{"compound": "orthorhombic PdCoFe", "space_group": "Pmm2, orthorhombic", "method": "EAM (force field)", "volume [Å³/atom]": 13}
{"compound": "trigonal Ga3In2BSb6", "space_group": "P3m1, trigonal", "method": "PBE", "calculated band gap [eV]": 0.0}
{"compound": "rhombohedral LaGaO3", "space_group": "R-3c", "system": "+2.4% biaxial strain in the (0001) plane", "observed": "unstrained LaGaO3 (R-3c): a = 5.543, c = 13.433 Å (diffraction); unstrained LaGaO3 (perovskite, Pnma): density 7.208 g/cm³ (from unit-cell volume)", "method": "PBE", "lattice constant a [Å]": 5.735, "lattice constant c [Å]": 13.27, "density [g/cm³]": 6.766, "mean distance to the nearest neighbour [Å]": 2.117, "shortest distance from O to its first shell of neighbours [Å]": 2.037, "longest distance from O to its first shell of neighbours [Å]": 2.037}
{"compound": "trigonal In3Te2S", "space_group": "P-3m1, trigonal", "method": "WC", "density of states within about 0.2 eV of the Fermi level [states/eV per atom]": 0.433}
{"compound": "GeBi2S2Te2", "system": "free-standing 2D crystal, +1% biaxial strain in its plane", "method": "RPBE", "remark": "doubtful", "ionization energy [eV]": 5.3}
{"compound": "triclinic SnMg3Ge2Si2N8", "space_group": "P1, triclinic", "method": "PET-OMat-S (machine-learned potential)", "remark": "without LO-TO splitting", "highest zone-center phonon frequency [cm-1]": 920}
{"compound": "cubic HfO2", "space_group": "Fm-3m", "observed": "HfO2 (phase not stated): band gap 5.9 eV", "method": "HSE06@PBE", "calculated band gap [eV]": 5.6}
{"compound": "orthorhombic Ge5Si", "space_group": "Imm2, orthorhombic", "system": "+0.75% biaxial strain in the (001) plane", "method": "r2SCAN", "volume [Å³/atom]": 23}
{"compound": "cubic ScCaSrGeO6", "space_group": "F-43m, cubic", "method": "vdW-DF2", "calculated band gap [eV]": 0.0}
{"compound": "hcp Mg", "space_group": "P6_3/mmc, hexagonal", "observed": "volume 23.79 Å³/atom (diffraction)", "method": "PET-OMat-S (machine-learned potential)", "volume [Å³/atom]": 23}
{"compound": "rhombohedral Ni3Au", "space_group": "R-3m, rhombohedral", "system": "on the lattice of AuCu3", "method": "PBEsol", "mean distance to the nearest neighbour [Å]": 2.513, "mean distance from the Ni site to its 12 nearest neighbours [Å]": 2.622}
{"compound": "hexagonal TaCu2N2Br", "space_group": "P-6m2, hexagonal", "method": "PBEsol", "volume [Å³/atom]": 13}
{"compound": "SnGeSc2Sb2S8", "space_group": "C222", "system": "+4.5% biaxial strain in the (001) plane, other dimensions held", "method": "PBEsol", "calculated smallest direct gap [eV]": 0.341}
{"compound": "NbP", "space_group": "I41md", "observed": "C44 109 GPa (tetragonal non-centrosymmetric, single crystal, 77 K, ultrasound pulse-echo)", "method": "PBEsol", "remark": "doubtful: the k-mesh, or the interpolation on it, may be too coarse", "shear modulus (Hill average) [GPa]": 82.93, "Young's modulus (Hill average) [GPa]": 218.7, "elastic constant C44 [GPa]": 57.11, "Poisson's ratio (Hill average)": 0.319, "longitudinal speed of sound in a polycrystal [km/s]": 6.865, "transverse speed of sound in a polycrystal [km/s]": 3.540}
{"compound": "CoNiGe2", "space_group": "Pmc21", "system": "+1% biaxial strain in the (100) plane", "method": "r2SCAN", "volume [Å³/atom]": 13}
{"compound": "monoclinic AlB5N4Sb2", "space_group": "Cm, monoclinic", "method": "PBEsol", "volume [Å³/atom]": 14}